B4Sb3As (space group P-43m); PBE; highest zone-centre vibration of the computed cell 644.9 cm⁻¹; energy of mixing from BAs and BSb in the F-43m structure 43.09 meV/atom
LiAgTa2O6 (space group R3), neutral Ta-on-Ag antisite defect, 40-atom cell; PBEsol (remark: doubtful: the moment doesn't fit the electron count, so bands are partly filled on this k-mesh); net spin moment of the cell 0.718 μB; largest spin moment on one atom 0.115 μB
In8AsPSb6 (space group Imm2); WC; calculated band gap 0.00 eV
PdNi3 (110) surface (space group Pmmm), 6.2 Å film; PBEsol; work function 5.18 eV
CdO (110) surface (space group Fm-3m), 11.8 Å film; r²SCAN (remark: doubtful); density of states within about 0.2 eV of the Fermi level 0.074 states/eV per atom
AuFeTe2 (space group P-3m1); AM05 (remark: doubtful: it includes the strain energy of another functional's geometry); energy of formation 0.04 eV/atom
PtS2 (space group P-3m1), free-standing 2D crystal, 3 layers; PBE+D3(BJ); ionization energy 5.40 eV
Ni2GeSi, film with its surfaces parallel to the (100) planes, about 9 Å thick; PBEsol; lattice constant a 4.520 Å; lattice constant b 4.600 Å; mean distance to the nearest neighbour 2.329 Å; height between the outermost atoms 8.058 Å
SrCaCu2O4 (space group P4/mmm), neutral Ca-on-Sr antisite defect, 32-atom cell; PBE; density of states within about 0.4 eV of the Fermi level 0.192 states/eV per atom
SrInSn (space group P63/mmc), Hg-for-In substitution, 8.33% Hg; LDA; calculated gap between filled and empty levels 0.000 eV
CuAu-ordered InGaSb2; r²SCAN; volume 32.0 Å³/atom
Ag3In (11-20) surface (space group P-6m2), 7.7 Å film; r2SCAN+SOC; work function 4.10 eV
AgMg2GaS4 (space group Pmn21); PBEsol (remark: doubtful); hole mass (harmonic mean over directions) 0.779 m_e
MgAgAs-type LuNiSb; r²SCAN; mean electron mass 0.69 m_e
MgO (space group P42/mnm), (100) surface, 13.9 Å film; PBEsol+D3(BJ); electron affinity 2.65 eV; vs measured: MgO (Fm-3m): electron affinity = 1.2 eV
VN, film with its surfaces parallel to the (11-20) planes, about 8 Å thick, with W for the outermost V; RPBE (remark: doubtful); density of states within about 0.2 eV of the Fermi level 0.449 states/eV per atom
PtCu3 (space group C2/m); PET-MAD-S 1.6 (machine-learned potential); energy of formation -0.12 eV/atom; vs measured: PtCu3 (Pm-3m): formation enthalpy = -43.19 kJ/mol (powder, direct synthesis calorimetry)
HfGeSi4N8 (space group Pm); PET-OMat-S (machine-learned potential); energy of formation -0.97 eV/atom
tetrataenite (NiFe), (101)-oriented surface, 12.1 Å film; PBE (remark: doubtful: it includes the strain energy of another functional's geometry); surface energy 2.16 J/m2
ZrSnO4 (space group I41/a); HSE06@PBE; calculated band gap 5.02 eV
InGa3S4 (space group P3m1), P-for-S substitution (site 2 of 4), 1 in 16; r2SCAN+D3(BJ); substitution energy 1.91 eV
WMoO6 (space group P4mm), N-for-O substitution (next to 1 W), 4.17% N; LDA (remark: doubtful: the moment doesn't fit the electron count, so bands are partly filled on this k-mesh); net spin moment of the cell 1.167 μB; largest spin moment on one atom 0.568 μB
TaVS4 (space group P-6m2), Sb substituting for Ta, 1 in 4; rev-vdW-DF2; density of states within about 0.4 eV of the Fermi level 0.502 states/eV per atom; spin polarisation near the Fermi level -17.74 %; net spin moment of the cell 3.243 μB; largest spin moment on one atom 0.774 μB
HgZnSeTe (space group P3m1), (11-20) surface, 8.6 Å film; HSE06; calculated band gap 1.92 eV